Computed values

Within DFT (PBE), the (001) face of Sr2CuO3 (No. 71) (6.3 Å film) (remark: doubtful) is found to have an electronic density of states near the Fermi level (within about 0.2 eV) of 0.116 states/eV per atom.

Within DFT (PBEsol), the (11-20) face of Si2GeSn (No. 160) (8.2 Å film, hydrogen-capped) is found to have an ionization potential (IP) of 4.59 eV.

Within DFT (PBE), the (11-20) face of TaNbCN (No. 156) (7.5 Å film) is found to have a calculated energy gap of 0.00 eV.

In2Ga3Sb5 (C2) was studied in r2SCAN+D3(BJ)-ATM, where its calculated largest gap near EF equals 0.210 eV and its calculated gap between the highest occupied and lowest unoccupied levels equals 0.210 eV. When Ga0.6In0.4Sb (alloy, F-43m) is measured, the band gap is 0.4 eV (polycrystal, 300 K, electrical and optical).

Within PBE0@PBE, the (001) face of orthorhombic Ta3N5 (5.2 Å film) is found to have an ionization potential (IP) of 6.22 eV. Experiment gives Ta3N5 (orthorhombic, Cmcm) an ionisation energy of 6.2 eV (nanostructure, UPS).

The (11-20) face of CsRbClI (No. 160) (5.1 Å film) was studied in vdW-DF-cx, where its electron affinity (EA) equals 0.86 eV.

CuRh (No. 123) was studied in DFT (PBE), where its ρ × λ parallel to the c axis equals 5.593 10⁻¹⁶ Ω m².

Co3NiSi8 (No. 221) was studied in r2SCAN meta-GGA, where its electronic density of states near the Fermi level (within about 0.4 eV) equals 0.264 states/eV per atom.

Within optB86b-vdW, the (11-20) face of alpha-NaAlO2 (4.3 Å film) (remark: doubtful: it includes the strain energy of another functional's geometry) is found to have a specific surface energy of 1.84 J/m2.

Within DFT (PBEsol), the N_O defect (4-fold site) in SnSiO4 (No. 65) (12.5% N) is found to have a total spin moment ms of the cell of 1 μB and a largest single-site spin moment (m_max) of 0.585 μB.

Within DFT (PBE), tetragonal MoGe2 (under +1% of biaxial strain in the (001) plane) is found to have an electronic density of states near the Fermi level (within about 0.4 eV) of 0.240 states/eV per atom.

Within r2SCAN meta-GGA, a slab cut parallel to the (100) plane of Ni2MnGa (about 8 Å thick ({110} on the underlying tetragonal axes)) is found to have an electronic density of states near the Fermi level (within about 0.2 eV) of 0.565 states/eV per atom, a spin polarization near the Fermi level of -21.35 % and a largest single-site spin moment (m_max) of 4.104 μB.

Within TASK, a neutral B vacancy in BN (Fmm2) (24-atom cell) is found to have a total spin moment ms of the cell of 3 μB and a largest single-site spin moment (m_max) of 0.368 μB.

Within DFT (PBE), a 2D slab of CrI3 is found to have a magnetization M of 0.75 Bohr magnetons per atom.

Within AM05, TiAlSi (No. 6) (remark: doubtful: it includes the strain energy of another functional's geometry) is found to have a mixing energy relative to TiSi2 and TiAl2 in the Cmcm structure of -21.93 meV per atom.

Within DFT (PBEsol), Mo substituting for Ta (site 2 of 4) in Ta2Nb2AsP3 (Cm) (12.5% Mo) is found to have a unit-cell edge length a of 11.80 Å, a unit-cell parameter b of 3.342 Å, a cell length c of 13.36 Å, a doped-site bond distance d_avg, averaged over the 6 nearest neighbours of 2.527 Å and a change in average atomic volume of -0.536 %.

Within DFT (PBE), the (110) face of gupeiite (Fe3Si) (4.0 Å film) is found to have an electronic density of states near the Fermi level (within about 0.2 eV) of 1.082 states/eV per atom, a spin polarization near the Fermi level of -55.86 % and a largest single-site spin moment (m_max) of 2.682 μB.

Within DFT (PBE), In2PSb (No. 156) (remark: doubtful: the k-mesh, or the interpolation on it, may be too coarse) is found to have an aggregate shear-wave velocity VS of 2.065 km s⁻¹ and a ΘD (elastic) of 217.7 K.

Within DFT (PBEsol), the (100) surface of MnAs (Pnma) (5.4 Å film) is found to have a work function φ of 4.67 eV.

Within r2SCAN meta-GGA, the (001) face of tetragonal SnF2 (10.2 Å film) is found to have an electron affinity (EA) of 2.47 eV.

Within DFT (PBEsol), BaSrZrSnO6 (Pmmm) is found to have a calculated density of 6.281 g/cm^3, a mean nearest-neighbor separation of 2.226 Å, a unit-cell edge length a of 4.143 Å, a unit-cell parameter b of 5.813 Å, a cell length c of 5.828 Å and a mean separation ⟨d⟩ between barium and its 12 closest neighbors of 2.929 Å.

Within DFT (PBE), the (010) face of HfTiSi2 (No. 31) (19.9 Å film) is found to have a work function φ of 2.87 eV.

The (0001) surface of β-Si3N4 (P63/m) (7.3 Å film) was studied in HSE06@PBE, where its ionization potential (IP) equals 6.69 eV.

TbTe (No. 225) was studied in DFT (PBEsol) (remark: doubtful: the cell may not be fully relaxed), where its average volume per atom equals 29.1 Å3/atom. Experiment gives it a volume of 28.40 Å³/atom (diffraction).

A 2D slab of YCI (No. 12) (1 layer) was studied in r2SCAN+D3(BJ), where its work function φ equals 4.39 eV.

Within DFT (PBE), a (0001) film of Ag (about 14 Å thick, with Ni for the outermost Ag) is found to have an electronic density of states near the Fermi level (within about 0.2 eV) of 1.176 states/eV per atom and a spin polarization near the Fermi level of -71.67 %.

Within CHGNet 0.3.0 (machine-learned potential), hawleyite (CdS) is found to have an average volume per atom of 26.2 Å3/atom. In experiments on CdS (F-43m), the volume is 24.81 Å³/atom (diffraction).

In substituting for Sn (site 1 of 2) in Ag3Cu3Sn2 (Pmm2) (25% In) was studied in DFT (PBE), where its electronic density of states near the Fermi level (within about 0.4 eV) equals 0.276 states/eV per atom.

Within DFT (PBEsol), a 2D slab of Sn2Te3Se is found to have an enthalpy of formation of -0.11 eV atom⁻¹.

A neutral Sn vacancy in SnSi5C6 (P3m1) (48-atom cell, from the pure elements) was studied in MACE-MPA-0+D3(BJ) (machine-learned potential), where its ΔEf equals 2.59 eV.

Within rev-vdW-DF2, a sheet of CdPbO2 (P4mm) (4 layers) is found to have a mean nearest-neighbor separation of 2.260 Å, a thickness t measured between outermost atomic centres of 13.87 Å and an average layer spacing d_avg of 4.041 Å.

Within optB86b-vdW, a 2D slab of SnSSe (No. 186) (2 layers) (remark: doubtful) is found to have an ionization potential (IP) of 6.48 eV.